Calculated properties

Task: estimate the GFN1-xTB (tight binding) result for Ga5P4As in R3m.
Answer: polycrystalline shear modulus in the Voigt-Reuss-Hill approximation 37.36 GPa, isotropic Young's modulus in the Voigt–Reuss–Hill (VRH) scheme 94.38 GPa, elastic stiffness constant C11 122.3 GPa, elastic stiffness constant C12 42.39 GPa, elastic stiffness constant C13 34.50 GPa and elastic stiffness constant C33 130.6 GPa

Q: What does PET-OMat-S (machine-learned potential) give for CsCl-type cobalt monosilicide in Pm-3m, No. 221 (remark: doubtful: the cell is unstable against strain in DFT)?
A: The polycrystalline shear modulus in the Voigt-Reuss-Hill approximation is 37.06 GPa, the isotropic Young's modulus in the Voigt–Reuss–Hill (VRH) scheme is 104.7 GPa, the elastic stiffness constant C11 is 214.2 GPa, the elastic stiffness constant C12 is 193.8 GPa, the elastic stiffness constant C44 is 81.07 GPa and the VRH Poisson's ratio is 0.413.

Q: What does GFN1-xTB (tight binding) give for wurtzite indium monoarsenide?
A: The polycrystalline shear modulus in the Voigt-Reuss-Hill approximation is 14.69 GPa, the isotropic Young's modulus in the Voigt–Reuss–Hill (VRH) scheme is 40.35 GPa, the elastic stiffness constant C11 is 73.52 GPa, the elastic stiffness constant C12 is 44.42 GPa, the elastic stiffness constant C13 is 37.97 GPa and the elastic stiffness constant C33 is 90.98 GPa.
As measured, InAs (F-43m) has a shear modulus of 28 GPa and a Young's modulus of 74 GPa.

Q: What does PET-OMAD-S (machine-learned potential) give for Hf3VC2N2 in P3m1, No. 156?
A: The polycrystalline shear modulus in the Voigt-Reuss-Hill approximation is 104.8 GPa, the isotropic Young's modulus in the Voigt–Reuss–Hill (VRH) scheme is 273.9 GPa, the elastic stiffness constant C11 is 420.1 GPa, the elastic stiffness constant C12 is 134.4 GPa, the elastic stiffness constant C13 is 99.27 GPa and the elastic stiffness constant C33 is 638.8 GPa.

Q: What does rigid-ion Morse (force field) give for the magnesium manganese oxide Mg4MnO5 in I4/mmm, No. 139?
A: The polycrystalline shear modulus in the Voigt-Reuss-Hill approximation is 94.93 GPa, the isotropic Young's modulus in the Voigt–Reuss–Hill (VRH) scheme is 237.4 GPa, the elastic stiffness constant C11 is 285.9 GPa, the elastic stiffness constant C12 is 90.79 GPa, the elastic stiffness constant C13 is 97.48 GPa and the elastic stiffness constant C33 is 282.5 GPa.

Q: What does PBEsol give for gallium monophosphide in R-3m, No. 166?
A: The polycrystalline shear modulus in the Voigt-Reuss-Hill approximation is 50.09 GPa, the isotropic Young's modulus in the Voigt–Reuss–Hill (VRH) scheme is 123.1 GPa, the elastic stiffness constant C11 is 146.1 GPa, the elastic stiffness constant C12 is 43.10 GPa and the elastic stiffness constant C13 is 30.29 GPa.
In experiments on GaP (F-43m), the Young's modulus is 140 GPa. In experiments on GaP (zincblende, F-43m), the shear modulus is 58 GPa (isotropic polycrystal average).

Q: What does PET-MAD-S 1.6 (machine-learned potential) give for lanthanum monotelluride in P63mc, No. 186?
A: The polycrystalline shear modulus in the Voigt-Reuss-Hill approximation is 7.37 GPa, the isotropic Young's modulus in the Voigt–Reuss–Hill (VRH) scheme is 20.78 GPa, the energy relative to the rock-salt phase is 584.4 meV per atom, the VRH Poisson's ratio is 0.409, the isotropic aggregate VP is 3.148 km/s and the vt (polycrystal) is 1.236 km/s.

Q: What does SevenNet-0 (machine-learned potential) give for the Hf-Co-Cu compound Hf2CoCu in P4/mmm, No. 123?
A: The polycrystalline shear modulus in the Voigt-Reuss-Hill approximation is 21.38 GPa, the isotropic Young's modulus in the Voigt–Reuss–Hill (VRH) scheme is 61.03 GPa, the elastic stiffness constant C11 is 185.3 GPa, the elastic stiffness constant C12 is 109.7 GPa, the elastic stiffness constant C13 is 125.6 GPa and the elastic stiffness constant C33 is 163.7 GPa.

Q: What does GFN1-xTB (tight binding) give for Ti5C2N3 in C2/m, No. 12?
A: The polycrystalline shear modulus in the Voigt-Reuss-Hill approximation is 121.9 GPa, the isotropic Young's modulus in the Voigt–Reuss–Hill (VRH) scheme is 314.3 GPa, the VRH Poisson's ratio is 0.290, the isotropic aggregate VP is 8.767 km/s, the vt (polycrystal) is 4.771 km/s and the θD^el is 748.9 K.
In experiments on Ti5C2N3 (alloy, Fm-3m), the Young's modulus is 459 GPa (298 K, sound velocity) and the Poisson's ratio is 0.212 (298 K, sound velocity). In experiments on TiC0.40N0.60 (rocksalt (B1), Fm-3m), the shear modulus is 200 GPa (ceramic, 300 K, surface Brillouin scattering).

Q: What does PBE give for CaAl2Si2-type BaMg2As2?
A: The polycrystalline shear modulus in the Voigt-Reuss-Hill approximation is 33.01 GPa, the isotropic Young's modulus in the Voigt–Reuss–Hill (VRH) scheme is 79.62 GPa, the elastic stiffness constant C11 is 86.69 GPa, the elastic stiffness constant C12 is 24.24 GPa and the elastic stiffness constant C13 is 24.09 GPa.

Q: What does PET-MAD-S 1.6 (machine-learned potential) give for the hafnium tantalum carbide HfTa2C3 in Cmcm, No. 63?
A: The polycrystalline shear modulus in the Voigt-Reuss-Hill approximation is 148.9 GPa, the isotropic Young's modulus in the Voigt–Reuss–Hill (VRH) scheme is 371.4 GPa, the maximum zone-centre vibrational frequency of the computational cell is 605.1 cm-1 and the energy relative to the ordered I4/mmm structure is -1.304 meV per atom.

Q: What does PET-OMat-S (machine-learned potential) give for the indium gallium antimonide In2GaSb3 in I-4m2, No. 119?
A: The polycrystalline shear modulus in the Voigt-Reuss-Hill approximation is 19.42 GPa, the isotropic Young's modulus in the Voigt–Reuss–Hill (VRH) scheme is 49.61 GPa, the elastic stiffness constant C11 is 66.57 GPa, the elastic stiffness constant C12 is 15.52 GPa, the elastic stiffness constant C13 is 29.03 GPa and the elastic stiffness constant C33 is 54.08 GPa.

Q: What does PET-OMat-S+D3(BJ) (machine-learned potential) give for GeSSe in P3m1?
A: The polycrystalline shear modulus in the Voigt-Reuss-Hill approximation is 16.97 GPa, the isotropic Young's modulus in the Voigt–Reuss–Hill (VRH) scheme is 44.09 GPa, the elastic stiffness constant C11 is 113.0 GPa, the elastic stiffness constant C12 is 44.49 GPa, the elastic stiffness constant C13 is 17.60 GPa and the elastic stiffness constant C33 is 28.90 GPa.

Task: estimate the PBE result for zirconium(III) nitride in P63/mmc, No. 194.
Answer: polycrystalline shear modulus in the Voigt-Reuss-Hill approximation 147.8 GPa, isotropic Young's modulus in the Voigt–Reuss–Hill (VRH) scheme 369.5 GPa, elastic stiffness constant C11 475.5 GPa, elastic stiffness constant C12 138.3 GPa, elastic stiffness constant C13 118.1 GPa and elastic stiffness constant C33 513.4 GPa
Experiment gives ZrN (cubic rocksalt, Fm-3m) a shear modulus of 157 GPa. Experiment gives ZrN (cubic, Fm-3m) a Young's modulus of 500 GPa.

Q: What does PET-OMat-S+D3(BJ) (machine-learned potential) give for Cd2ZnSeTe2 in P3m1, No. 156?
A: The polycrystalline shear modulus in the Voigt-Reuss-Hill approximation is 15.09 GPa, the isotropic Young's modulus in the Voigt–Reuss–Hill (VRH) scheme is 40.67 GPa, the elastic stiffness constant C11 is 68.55 GPa, the elastic stiffness constant C12 is 32.56 GPa, the elastic stiffness constant C13 is 30.18 GPa and the elastic stiffness constant C33 is 78.72 GPa.

Task: estimate the CHGNet 0.3.0 (machine-learned potential) result for calcite-type cobaltous carbonate.
Answer: polycrystalline shear modulus in the Voigt-Reuss-Hill approximation 5.27 GPa, isotropic Young's modulus in the Voigt–Reuss–Hill (VRH) scheme 15.30 GPa, VRH Poisson's ratio 0.451, isotropic aggregate VP 3.808 km/s, vt (polycrystal) 1.138 km/s and θD^el 181.0 K

Q: What does PET-OMat-S+D3(BJ) (machine-learned potential) give for the mercury manganese telluride HgMnTe2 in Cm, No. 8?
A: The polycrystalline shear modulus in the Voigt-Reuss-Hill approximation is 10.65 GPa, the isotropic Young's modulus in the Voigt–Reuss–Hill (VRH) scheme is 29.35 GPa, the maximum zone-centre vibrational frequency of the computational cell is 188.9 cm-1, the VRH Poisson's ratio is 0.378, the isotropic aggregate VP is 2.885 km/s and the vt (polycrystal) is 1.276 km/s.

Q: What does MACE-MPA-0 (machine-learned potential) give for the magnesium zinc tungsten oxide MgZnW2O8 in P2, No. 3?
A: The polycrystalline shear modulus in the Voigt-Reuss-Hill approximation is 60.26 GPa, the isotropic Young's modulus in the Voigt–Reuss–Hill (VRH) scheme is 156.7 GPa, the VRH Poisson's ratio is 0.300, the isotropic aggregate VP is 5.486 km/s, the vt (polycrystal) is 2.932 km/s and the θD^el is 431.3 K.

Task: estimate the EAM (force field) result for the Pt-Cu-Al compound PtCuAl in Imma, No. 74 (remark: doubtful: it relaxed to a cell whose proportions differ from the given one's by over 8%).
Answer: polycrystalline shear modulus in the Voigt-Reuss-Hill approximation 38.24 GPa, isotropic Young's modulus in the Voigt–Reuss–Hill (VRH) scheme 104.2 GPa, VRH Poisson's ratio 0.362, isotropic aggregate VP 4.015 km/s, vt (polycrystal) 1.867 km/s and θD^el 257.2 K

Task: estimate the r2SCAN result for the Ni-Cu compound NiCu2 in Fm-3m, No. 225.
Answer: polycrystalline shear modulus in the Voigt-Reuss-Hill approximation 3.50 GPa, isotropic Young's modulus in the Voigt–Reuss–Hill (VRH) scheme 10.42 GPa, elastic stiffness constant C11 141.2 GPa, elastic stiffness constant C12 132.3 GPa, elastic stiffness constant C44 2.97 GPa and VRH Poisson's ratio 0.487

Task: estimate the SevenNet-0 (machine-learned potential) result for the indium gallium phosphide InGaP2 in P-4m2, No. 115 (constrained to the InGaAs2 lattice).
Answer: polycrystalline shear modulus in the Voigt-Reuss-Hill approximation 28.92 GPa, isotropic Young's modulus in the Voigt–Reuss–Hill (VRH) scheme 66.20 GPa, elastic stiffness constant C11 71.81 GPa, elastic stiffness constant C12 11.26 GPa, elastic stiffness constant C13 12.28 GPa and elastic stiffness constant C33 64.50 GPa

Task: estimate the PET-MAD-S 1.6 (machine-learned potential) result for InAl2P2As in Imm2, No. 44.
Answer: polycrystalline shear modulus in the Voigt-Reuss-Hill approximation 38.39 GPa and isotropic Young's modulus in the Voigt–Reuss–Hill (VRH) scheme 97.48 GPa

Q: What does SevenNet-0 (machine-learned potential) give for the Sm-La compound SmLa in R-3m, No. 166?
A: The polycrystalline shear modulus in the Voigt-Reuss-Hill approximation is 4.18 GPa, the isotropic Young's modulus in the Voigt–Reuss–Hill (VRH) scheme is 11.99 GPa, the relative energy vs. the P4/mmm polymorph is 0.21 meV per atom, the VRH Poisson's ratio is 0.433, the isotropic aggregate VP is 2.294 km/s and the vt (polycrystal) is 0.787 km/s.

Task: estimate the PBE result for the strontium titanium lead oxide Sr2TiPbO6 in P4/mmm, No. 123.
Answer: polycrystalline shear modulus in the Voigt-Reuss-Hill approximation 79.06 GPa, isotropic Young's modulus in the Voigt–Reuss–Hill (VRH) scheme 196.2 GPa, elastic stiffness constant C11 247.2 GPa, elastic stiffness constant C12 66.69 GPa and elastic stiffness constant C13 64.33 GPa

Q: What does PET-OMat-S (machine-learned potential) give for TiNbNi4Al2 in R-3m?
A: The polycrystalline shear modulus in the Voigt-Reuss-Hill approximation is 53.19 GPa, the isotropic Young's modulus in the Voigt–Reuss–Hill (VRH) scheme is 144.7 GPa, the elastic stiffness constant C11 is 261.9 GPa, the elastic stiffness constant C12 is 130.1 GPa, the elastic stiffness constant C13 is 123.8 GPa and the elastic stiffness constant C33 is 272.6 GPa.

Task: estimate the PBEsol result for tantalum monoarsenide in I41md, No. 109 (constrained to the MoAs lattice).
Answer: polycrystalline shear modulus in the Voigt-Reuss-Hill approximation 112.1 GPa, isotropic Young's modulus in the Voigt–Reuss–Hill (VRH) scheme 293.9 GPa, elastic stiffness constant C11 401.3 GPa, elastic stiffness constant C12 239.0 GPa, elastic stiffness constant C13 193.7 GPa and elastic stiffness constant C33 313.2 GPa

Q: What does PET-OMat-S (machine-learned potential) give for TaMoN2 in P3m1?
A: The polycrystalline shear modulus in the Voigt-Reuss-Hill approximation is 42.08 GPa, the isotropic Young's modulus in the Voigt–Reuss–Hill (VRH) scheme is 119.3 GPa, the elastic stiffness constant C11 is 269.0 GPa, the elastic stiffness constant C12 is 189.6 GPa, the elastic stiffness constant C13 is 209.6 GPa and the elastic stiffness constant C33 is 522.2 GPa.

Q: What does PET-OMAD-S (machine-learned potential) give for TiSiC2 in P63mc, No. 186?
A: The polycrystalline shear modulus in the Voigt-Reuss-Hill approximation is 73.86 GPa, the isotropic Young's modulus in the Voigt–Reuss–Hill (VRH) scheme is 194.9 GPa, the elastic stiffness constant C11 is 317.8 GPa, the elastic stiffness constant C12 is 106.9 GPa, the elastic stiffness constant C13 is 111.2 GPa and the elastic stiffness constant C33 is 325.4 GPa.

Task: estimate the SevenNet-l3i5+D3(BJ) (machine-learned potential) result for the barium hafnium titanium oxide Ba3HfTi2O9 in Amm2, No. 38.
Answer: polycrystalline shear modulus in the Voigt-Reuss-Hill approximation 81.78 GPa, isotropic Young's modulus in the Voigt–Reuss–Hill (VRH) scheme 202.3 GPa, VRH Poisson's ratio 0.237, isotropic aggregate VP 5.956 km/s, vt (polycrystal) 3.498 km/s and θD^el 481.9 K

Q: What does SevenNet-0 (machine-learned potential) give for the rubidium gold copper oxide Rb2AuCuO2 in C2/m, No. 12?
A: The polycrystalline shear modulus in the Voigt-Reuss-Hill approximation is 9.46 GPa, the isotropic Young's modulus in the Voigt–Reuss–Hill (VRH) scheme is 24.56 GPa, the VRH Poisson's ratio is 0.298, the isotropic aggregate VP is 2.583 km/s, the vt (polycrystal) is 1.386 km/s and the θD^el is 155.4 K.

Q: What does PBE give for Cd4S2SeTe in P3m1, No. 156?
A: The polycrystalline shear modulus in the Voigt-Reuss-Hill approximation is 14.25 GPa, the isotropic Young's modulus in the Voigt–Reuss–Hill (VRH) scheme is 38.67 GPa, the elastic stiffness constant C11 is 64.84 GPa, the elastic stiffness constant C12 is 37.42 GPa, the elastic stiffness constant C13 is 31.82 GPa and the elastic stiffness constant C33 is 74.31 GPa.

Task: estimate the PET-MAD-S 1.6 (machine-learned potential) result for GeCuPF in P4/mmm, No. 123 (constrained to the SnCuPF lattice).
Answer: polycrystalline shear modulus in the Voigt-Reuss-Hill approximation 26.48 GPa, isotropic Young's modulus in the Voigt–Reuss–Hill (VRH) scheme 64.34 GPa, elastic stiffness constant C11 59.46 GPa, elastic stiffness constant C12 -8.78 GPa, elastic stiffness constant C13 30.48 GPa and elastic stiffness constant C33 226.5 GPa